According to PBE, Sr3MgNb2O9 (space group P-3m1) (+1% uniaxial strain along [11-20], other dimensions held) (remark: doubtful) has a hole effective mass m_h* harmonically averaged over directions of 1.291 m_0.
At the r2SCAN level, Al₅As₃GaP₃ (space group P3m1) (under biaxial strain of +2% in the (0001) plane) shows a hole effective mass m_h* harmonically averaged over directions of 0.305 m_0, a ΔE vs. the undeformed cell of 9.698 meV atom⁻¹ and an avg. in-plane stress (+ = tension) of 3.480 GPa.
According to LDA, H₂Na₂OSe (space group Pm) (P = 12 GPa) (remark: doubtful) has a hole effective mass m_h* harmonically averaged over directions of 0.675 m_0.
At the PBEsol level, a nanosheet of CdSe₂Sn shows a hole effective mass m_h* harmonically averaged over directions of 0.669 m_0.
At the optB88-vdW level, Lu₂Te₃ (lutetium sesquitelluride) (space group R3̄c) (remark: doubtful: the cell isn't fully relaxed) shows a hole effective mass m_h* harmonically averaged over directions of 0.240 m_0.
At the PBE level, Al₂NbO₈Ta (space group Cm) (under biaxial strain of +3.6% in the (001) plane) (remark: doubtful) shows a hole effective mass m_h* harmonically averaged over directions of 3.402 m_0.
According to PBE+D3(BJ), GeO₆Si₂ (space group C222) (under biaxial strain of +1% in the (001) plane) (remark: doubtful) has a hole effective mass m_h* harmonically averaged over directions of 2.643 m_0.
At the PBEsol level, BBrN₂Sr₂ (space group R3̄m) (under biaxial strain of -1% in the (0001) plane) (remark: doubtful) shows a hole effective mass m_h* harmonically averaged over directions of 3.136 m_0.
According to PBE, BaSrZr2O6 (space group P4/mmm) (+2.4% uniaxial strain along [001]) (remark: doubtful) has a hole effective mass m_h* harmonically averaged over directions of 1.336 m_0.
According to LDA, LiNbO₃ (lithium metaniobate) (space group C2/m) (under uniaxial strain of -0.5% in the [010] direction) has a hole effective mass m_h* harmonically averaged over directions of 1.450 m_0.
According to PW91, CuPt-ordered GaInP₂ (under uniaxial strain of +1% in the [0001] direction) has a hole effective mass m_h* harmonically averaged over directions of 0.126 m_0, a ΔE vs. the undeformed cell of 0.897 meV atom⁻¹ and a uniaxial normal stress (compression negative) of 1.229 GPa.
According to MS2, AlGa₄InN₆ (space group P3m1) (-3% strain along the [0001] axis, no transverse cell relaxation) has a hole effective mass m_h* harmonically averaged over directions of 0.658 m_0.
According to GLLB-SC, a nanosheet of MgP₂S₆Sn (-0.8% in-plane biaxial strain) has a hole effective mass m_h* harmonically averaged over directions of 0.942 m_0.
According to mBJ, O₈PbSi₂Sn (space group Imm2) has a hole effective mass m_h* harmonically averaged over directions of 1.837 m_0.
At the r2SCAN level, Hf2ZrTiO8 (space group C222) (+1.5% biaxial strain in the (001) plane) (remark: doubtful) shows a hole effective mass m_h* harmonically averaged over directions of 2.399 m_0.
According to WC, LuScO3 (space group P3m1) has a hole effective mass m_h* harmonically averaged over directions of 0.852 m_0.
According to PBE, HfZrO₄ (hafnium zirconate) (space group Pc) (remark: doubtful) has a hole effective mass m_h* harmonically averaged over directions of 2.463 m_0.
At the LDA level, Bi₂CaMg₂ (space group P3̄m1) shows a hole effective mass m_h* harmonically averaged over directions of 0.110 m_0. Experiment gives it a hole mass of 0.46 m_e (single crystal, density-of-states mass from room-temperature Seebeck and Hall data).
At the PBE level, Li2SbNbO6 (space group R-3) shows a hole effective mass m_h* harmonically averaged over directions of 2.354 m_0.
At the RPBE level, CuGaSSe (space group Cc) (-2.4% biaxial strain in the (100) plane) shows a hole effective mass m_h* harmonically averaged over directions of 0.272 m_0, a ΔE vs. the undeformed cell of 9.502 meV atom⁻¹ and an avg. in-plane stress (+ = tension) of -2.921 GPa.
According to PBE, a nanosheet of BiGa₂SbTe₆ (remark: doubtful) has a hole effective mass m_h* harmonically averaged over directions of 1.335 m_0.
According to r2SCAN, Br₃Ca₂Cl (space group Pm) (remark: doubtful) has a hole effective mass m_h* harmonically averaged over directions of 1.569 m_0.
At the r2SCAN level, Al₄As₅Ga (space group Cm) (under uniaxial strain of -1% in the [001] direction) shows a hole effective mass m_h* harmonically averaged over directions of 0.266 m_0, a ΔE vs. the undeformed cell of 1.021 meV atom⁻¹ and a uniaxial normal stress (compression negative) of -1.409 GPa.
According to PBE, LiC (space group Immm) has a hole effective mass m_h* harmonically averaged over directions of 1.855 m_0.